{"compound": "ordered Mg0.8Hg0.2S", "space_group": "#160", "method": "DFT-PBEsol", "remark": "doubtful", "average electronic part of the relative permittivity": 5.028, "mean κ_lat (T = 300 K) [W/m-K]": 5.723, "κL perpendicular to c at 300 K [W/m-K]": 8.063, "c-axis lattice thermal conductivity at 300 K [W/m-K]": 1.044, "isotropic average of the lattice thermal conductivity tensor at 300 K in the absence of isotopic disorder [W/m-K]": 5.884, "static refractive index n(0) averaged over directions": 2.242}
{"compound": "Zn5S2Se2Te", "space_group": "Imm2", "method": "DFT-PBEsol", "remark": "doubtful", "average electronic part of the relative permittivity": 7.329, "mean κ_lat (T = 300 K) [W/m-K]": 10.46, "isotropic average of the lattice thermal conductivity tensor at 300 K in the absence of isotopic disorder [W/m-K]": 10.83, "static refractive index n(0) averaged over directions": 2.707}
{"compound": "Cs2Al2Sb2S", "space_group": "C2/m", "method": "DFT-PBEsol", "remark": "doubtful", "average electronic part of the relative permittivity": 7.320, "static refractive index n(0) averaged over directions": 2.705}
{"compound": "ordered Hf0.25Zr0.75O2", "space_group": "#6", "method": "DFT (r2SCAN)", "average electronic part of the relative permittivity": 5.651, "static refractive index n(0) averaged over directions": 2.377}
{"compound": "Pb3CdSe4", "space_group": "C2/m", "system": "-1.5% biaxial strain in the (010) plane", "method": "DFT-PBEsol", "remark": "doubtful", "average electronic part of the relative permittivity": 19.80, "static refractive index n(0) averaged over directions": 4.449}
{"compound": "Cs2P2SO5", "space_group": "#44", "system": "biaxial ε∥ = -2%, (001) plane", "method": "DFT (r2SCAN)", "average electronic part of the relative permittivity": 2.350, "static refractive index n(0) averaged over directions": 1.533}
{"compound": "cubic BAs", "space_group": "F-43m", "measured": "refractive index 3.04 (at 908 nm, Fabry-Perot interference)", "method": "AM05", "average electronic part of the relative permittivity": 9.796, "static refractive index n(0) averaged over directions": 3.130, "signed birefringence (nε − nω)": 0.000}
{"compound": "Ca8N2P2TeSe", "space_group": "#38", "method": "r²SCAN+D4", "average electronic part of the relative permittivity": 6.593, "static refractive index n(0) averaged over directions": 2.568}
{"compound": "BiTaO4", "space_group": "Pnc2", "method": "DFT-PBEsol", "average electronic part of the relative permittivity": 6.087, "static refractive index n(0) averaged over directions": 2.467}
{"compound": "Cs2MgZnAg2Se4", "space_group": "#21", "method": "DFT-PBEsol", "average electronic part of the relative permittivity": 5.522, "static refractive index n(0) averaged over directions": 2.350}
{"compound": "Na2InGaSe4", "space_group": "I-4", "method": "r²SCAN+D3(BJ)-ATM", "average electronic part of the relative permittivity": 4.943, "static refractive index n(0) averaged over directions": 2.223, "signed birefringence (nε − nω)": 0.010}
{"compound": "Sr3AsBr3", "space_group": "Pm-3m", "method": "DFT (LDA)", "remark": "doubtful", "average electronic part of the relative permittivity": 5.381, "static refractive index n(0) averaged over directions": 2.320}